Computed values

At the MS2 level, ThOSe (P4/nmm, tetragonal) shows a lattice constant a of 4.012 Å and a c-axis lattice parameter of 7.013 Å. As measured, it has a = 4.018, c = 7.02 Å (100 K, diffraction).
According to HSEsol, PbFCl-type BiOBr has a lattice constant a of 3.877 Å and a c-axis lattice parameter of 8.388 Å. In the lab, BiOBr (P4/nmm) shows a = 3.926, c = 8.103 Å (PbFCl type, 298 K).
At the MS2 level, SrB₆ (Pm3̄m, cubic) shows an enthalpy of formation of -0.46 eV atom⁻¹. Measurements on it find a formation enthalpy of -50.4 kcal/mol (298 K).
At the DFT (PBEsol) level, Cu₂SrO₂ (I4₁/amd, tetragonal) shows an average volume per atom of 14.3 Å3/atom.
According to DFT (r2SCAN), AuCu3-type Pt₃Y has a lattice constant a of 4.097 Å. Experimentally, it has a = 4.075 Å (ordered Cu3Au type).
At the r²SCAN+rVV10 level, cotunnite-type BaI₂ shows an enthalpy of formation of -2.10 eV atom⁻¹. Experimentally, BaI2 (Pnma) has a formation enthalpy of -144 kcal/mol (PbCl2 type, 298 K).
At the DFT-LDA level, B2 InPd shows a longitudinal sound speed cl of 4.25 km s⁻¹, a shear-wave speed of 1.80 km s⁻¹ and a Debye temperature of 231 K.
At the DFT (PBE) level, L12 FePd3 (Pm-3m) shows a μ_spin(Fe) of 3.35 μ_B and a μ_spin(Pd) of 0.35 μ_B. In experiments on it, the ordered moment is 3 μB (for Fe, neutron diffraction) and the ordered moment is 0.51 μB (Cu3Au type, for Pd, 300 K, neutron diffraction and magnetization).
At the RPBE level, Sb2O3 (Fd-3m) (remark: it relaxed far from the starting structure) shows an enthalpy of formation of -1.19 eV atom⁻¹. Experimentally, it has a formation enthalpy of -166.6 kcal/mol, or -1.445 eV/atom (II, octahedral, 298 K).
According to hybrid DFT (HSE06), L12 Au₃Pd (Pm3̄m, cubic) has a lattice constant a of 4.071 Å.
At the PBE+D3 level, Mn3Al2Si3O12 (Ia-3d) (remark: D3 may have made this false) shows an enthalpy of formation of -2.48 eV atom⁻¹. As measured, it has a formation enthalpy of -5695 kJ/mol (polycrystal).
At the BLYP level, corundum-type Mg4Ta2O9 (P-3c1) (remark: the highest polar mode's) shows a zone-center transverse-optic mode frequency ωTO of 721 cm-1.
According to r²SCAN with independent particles and HSE06's gap, antifluorite SnMg₂ (Fm3̄m, cubic) (on the r2SCAN structure) has an electronic dielectric constant of 15.4. In the lab, it shows an electronic permittivity of 15.5.
At the DFT (PBE) level, chalcostibite CuSbS₂ shows an electronic dielectric constant of 14.2.
At the SCAN level, coloradoite (HgTe) (remark: without LO-TO splitting) shows a highest Γ-point phonon frequency of 89 cm-1. In experiments on HgTe (zinc blende, F-43m), the highest zone-centre phonon is 116 cm⁻¹ (film, 1.5 K, resonant Raman scattering).
At the DFT (r2SCAN) level, NbSe₃ (P2₁/m, monoclinic) shows an orientation-averaged Young's modulus of 49.5 GPa, an isotropic Poisson's ratio of 0.239, a second-order elastic constant C12 of 10.7 GPa, a second-order elastic constant C13 of 16.6 GPa and a second-order elastic constant C33 of 73.1 GPa. Experimentally, NbSe3 (P21/m) has a Young's modulus of 250 GPa (298 K, along chain axis, vibrating reed).
At the DFT (PBE) level, chalcopyrite InCuTe₂ shows a lattice constant a of 6.295 Å and a c-axis lattice parameter of 12.643 Å. As measured, InCuTe2 (I-42d) has a = 6.179, c = 12.365 Å (chalcopyrite, 298 K).
According to r²SCAN-L, USi₃ (Pm3̄m, cubic) has an average volume per atom of 16.3 Å3/atom. As measured, it has a volume of 16.36 Å³/atom (diffraction).
According to revPBE, Bi3O4Cl (C2/c) has an average volume per atom of 21.1 Å3/atom. In the lab, Bi3O4Cl (C2/c) shows a volume of 18.66 Å³/atom (293 K, diffraction).
According to HSEsol, srebrodolskite (Fe₂Ca₂O₅) has a shear modulus of a randomly oriented polycrystal of 64.1 GPa, an orientation-averaged Young's modulus of 168 GPa, an isotropic Poisson's ratio of 0.309, a second-order elastic constant C11 of 224 GPa, a second-order elastic constant C12 of 99.5 GPa and a second-order elastic constant C13 of 102 GPa.
At the r²SCANh level, Mo₅Ge₃ (P6₃/mcm, hexagonal) shows an enthalpy of formation of 0.00 eV atom⁻¹.
At the r²SCAN+D4 level, BiO₄I (Pca2₁, orthorhombic) shows a lattice constant a of 5.633 Å, a b of 11.053 Å and a c-axis lattice parameter of 5.714 Å. As measured, it has a = 5.658, b = 11.039, c = 5.748 Å (296 K, diffraction, on the paper's own axes).
According to PET-OMAD, Reuss's bound at 300 K, on a structure that the potential relaxed and DFT didn't, InVO4 (Cmcm) has a compression modulus of 76 GPa. Experiment gives InVO4 (Cmcm) a bulk modulus of 69 GPa (CrVO4-type).
According to DFT (r2SCAN), EuF2 (Fm-3m) has an energy of cohesion of 5.39 eV atom⁻¹.